First-principles data

formula & space group & system & method & result & expt. \\
\hline
Zn₅InGaO₈ & P2₁/m & - & HSE & calculated direct band gap 2.77 eV & - \\
WRe₂Pt₂C₂(0001) slab & P6₃/mmc & - & r²SCAN & surface energy σ 1.76 J/m² & - \\
ordered Mg₀.₇₅Cd₀.₂₅Te & P6₃/mmc & - & r2SCAN+rVV10 & calculated band-gap energy 0.63 eV & Mg0.75Cd0.25Te (alloy, F-43m): band gap = 2.8 eV (film) \\
Ra₅Hg₃Sb & Cmmm & without spin polarization & r2SCAN+D4 & ΔHf -0.62 eV atom⁻¹ & - \\
Ga₂Nb₃HS₆ & P-3c1 & - & r²SCAN & calculated band-gap energy 0.24 eV & - \\
LiAgF₆ & R-3 & - & r2SCAN+rVV10 & bulk modulus K 34 GPa & - \\
Ga4Ti7O16 & P63/mmc & - & r²SCAN & ρ_calc 4.28 g/cc; decomposition energy ΔEd (compound minus competing phases) 109 meV per atom; cohesion energy 6.06 eV atom⁻¹; density of states at the Fermi energy 0.15 per eV per atom & - \\
Ca3MoO6 & R-3 & - & HSE & calculated direct band gap 4.02 eV; calculated band gap with SOC 4.01 eV & - \\